Computed values

Within EAM (force field), the (10-10) surface plane of hcp Al (12.4 Å thick) is found to have a surface energy of 0.69 J/m². In experiments on Al (fcc, Fm-3m), the mean surface energy is 1.169 J/m² (polycrystal, ultrasonic measurement).

Within DFT-LDA, the (11-20) surface plane of CdHgSe2 (P3m1) (6.6 Å thick) (remark: doubtful: it includes the strain energy of another functional's geometry) is found to have a surface energy of 0.33 J/m².

The (101) surface plane of Na2Zn (I4/mcm) (6.7 Å thick) was studied in DFT (r2SCAN) (remark: doubtful: it includes the strain energy of another functional's geometry), where its surface energy equals 0.32 J/m².

Within DFT (PBE), the (010) surface plane of ferroelectric orthorhombic HfO2 (10.1 Å thick) is found to have a surface energy of 1.77 J/m².

The (11-20) surface plane of Na3Li3Sb2 (P3m1) (5.1 Å thick) was studied in MACE-MPA-0 (machine-learned potential), where its surface energy equals 0.23 J/m².

Within PET-OMAD-S+D3(BJ) (machine-learned potential), the (110) surface plane of NaLiCl2 (P4/mmm) (13.4 Å thick) is found to have a surface energy of 0.33 J/m².

Within DFT (PBEsol), the (11-20) surface plane of TiTaCN (R3m) (7.7 Å thick) is found to have a surface energy of 3.32 J/m².

The (10-10) surface plane of Cu2GaAlO4 (P-3m1) (7.6 Å thick) was studied in DFT-LDA, where its surface energy equals 1.09 J/m².

The (110) surface of Pt (Fm-3m) (8.4 Å film) was studied in MEAM (force field), where its surface energy equals 2.20 J/m². In the lab, Pt (Fm-3m) shows a mean surface energy of 2.49 J/m² (by extrapolating the liquid's surface tension to 0 K).

The (11-20) surface plane of Cd5STe4 (R3m) (6.8 Å thick) was studied in DFT (PBEsol), where its surface energy equals 0.28 J/m².

The (11-20) surface plane of BaMg2P2 (P-3m1) (13.2 Å thick) was studied in DFT (r2SCAN) (remark: doubtful: it includes the strain energy of another functional's geometry), where its surface energy equals 0.81 J/m².

The (111) surface plane of NiTi2 (Fm-3m) (6.8 Å thick) was studied in MEAM (force field), where its surface energy equals 2.34 J/m².

Within DFT (r2SCAN), the (11-20) surface of MgSnAs2 (R3m) (8.6 Å film) (remark: doubtful: it includes the strain energy of another functional's geometry) is found to have a surface energy of 0.57 J/m².

Within DFT (PBE), the (100) surface plane of orthorhombic PtSi (Pnma) (5.6 Å thick) (remark: doubtful: it includes the strain energy of another functional's geometry) is found to have a surface energy of 1.46 J/m².

Within PET-MAD-S 1.6 (machine-learned potential), the (010) surface of Ta2NbC3 (Immm) (9.0 Å film) is found to have a surface energy of 1.48 J/m².

Within DFT (PBE), the (10-10) surface of PtAu (R-3m) (6.5 Å film) (remark: doubtful: it includes the strain energy of another functional's geometry) is found to have a surface energy of 1.20 J/m².